Simulation summary

ReMo<sub>2</sub>WS<sub>8</sub> (Pmm2, no. 25), neutral S vacancy defect (next to 1 Mo and 2 W), 24 atoms/cell
functional: GFN1-xTB (tight binding)
remark: doubtful: it relaxed to a cell whose proportions differ from the given one's by over 8%
density of states within about 0.4 eV of the Fermi level: 0.345 states/eV per atom

InAg<sub>3</sub> (10-10) (P-3m1, no. 164), 5.2 Å thick film
functional: PBEsol
remark: doubtful
density of states within about 0.2 eV of the Fermi level: 0.348 states/eV per atom

GaInAsBi (P3m1), (11-20) surface, 8.7 Å film
functional: LDA
surface energy: 0.46 J/m²

BiBaLi (10-10) (P-62m, no. 189), 14.5 Å thick film
functional: HSE06@PBE
theoretical band gap: 0.97 eV

SbSI (Pnma, no. 62), Mg atom occupying a Sb lattice site, 1-in-8 replacement
functional: PBE+D3(BJ)
theoretical widest gap near the Fermi level: 1.617 eV
theoretical gap between filled and empty levels: 0.000 eV
experimental value: undoped SbSI (Pnma): band gap = 1.88 eV

Pb3Si2C (I-4m2), (100) surface, 6.2 Å film
functional: PW91
density of states within about 0.2 eV of the Fermi level: 0.381 states/eV per atom

Sn<sub>3</sub>AuZr<sub>5</sub> (P6<sub>3</sub>/mcm, no. 193)
functional: r2SCAN+rVV10+SOC
theoretical band gap: 0.00 eV

Al<sub>2</sub>GaInSe<sub>6</sub> (P1, no. 1)
functional: r2SCAN+D3(BJ)
remark: doubtful: it includes the strain energy of another functional's geometry
energy of mixing from GaAlSe3 and InAlSe3 in the Cc structure: 2.351 meV/atom

SrBaSi<sub>4</sub> (P2/m, no. 10), neutral Ba vacancy defect, 24-atom supercell, referenced to the pure elements
functional: PBEsol
formation energy: 2.81 eV

MoW<sub>3</sub> (Cmmm, no. 65), Zr atom occupying a W lattice site (site 4 of 4), 8.33% Zr substitution
functional: PBEsol
lattice constant a: 3.162 Å
lattice constant b: 4.488 Å
lattice constant c: 17.90 Å
mean distance from the doped site to its 8 nearest neighbours: 2.784 Å
change in volume per atom: 1.576 %

Ag3Cl2Br (Immm), (100) surface, 6.0 Å film
functional: PET-MAD-S 1.6+D3(BJ) (machine-learned potential)
surface energy: 0.56 J/m²

HfTi3Si8 (C222), Ga substituting for Si (site 1 of 3), 1 in 16
functional: PBE
density of states within about 0.4 eV of the Fermi level: 0.382 states/eV per atom

B3 AlP, neutral Li in an interstitial position, 32 atoms/cell
functional: PBEsol
largest shift of a host atom: 0.060 Å

NiPdCoFe (Pmmm, no. 47), Cu atom occupying a Co lattice site, 25% Cu substitution
functional: PBEsol
density of states within about 0.4 eV of the Fermi level: 0.788 states/eV per atom
spin polarisation near the Fermi level: -54.85 %
net spin moment of the cell: 20.52 μB
largest spin moment on one atom: 2.891 μB

CSi<sub>5</sub> (P3m1, no. 156), B atom occupying a Si lattice site (site 2 of 5), 1-in-20 replacement
functional: PBE
density of states within about 0.4 eV of the Fermi level: 0.112 states/eV per atom

Al<sub>4</sub>P<sub>3</sub>Sb (Cm, no. 8), neutral P-on-Al antisite defect (site 4 of 4), 32-atom supercell, referenced to the pure elements
functional: LDA
remark: doubtful: it includes the strain energy of another functional's geometry
formation energy: 2.87 eV

WMoN (I-4m2), neutral Mo-on-W antisite, 30-atom cell
functional: r2SCAN
density of states within about 0.4 eV of the Fermi level: 0.585 states/eV per atom

CdSr<sub>2</sub>Si<sub>2</sub>O<sub>7</sub> (P-42<sub>1</sub>m, no. 113)
functional: SevenNet-l3i5 (machine-learned potential)
bulk modulus: 72 GPa

TaPbSe2 (P-6m2), (11-20) surface, 3.4 Å film
functional: r2SCAN+rVV10
work function: 4.56 eV

HfSiC2 (P3m1), (11-20) surface, 6.6 Å film
functional: PBE
ionization energy: 3.82 eV

ε-Ag3Sn (Pmmn), (100) surface, 4.8 Å film
functional: r2SCAN
work function: 4.36 eV

GaIn<sub>2</sub>Al<sub>5</sub>As<sub>8</sub> (I-4m2, no. 119)
functional: r2SCAN+D3(BJ)-ATM
hole mass (harmonic mean over directions): 0.225 m_e
energy of mixing from InGa3As4 and Al3InAs4 in the P-43m structure: 1.076 meV/atom

SnZnBr<sub>6</sub> (R3, no. 146)
functional: PBE+D3
lowest optical phonon at the zone centre (negative if imaginary): 63.07 cm⁻¹

CuPt-ordered GaAlAs<sub>2</sub> (11-20) (R3m, no. 160), 6.0 Å thick film
functional: PBEsol
theoretical smallest direct gap: 0.393 eV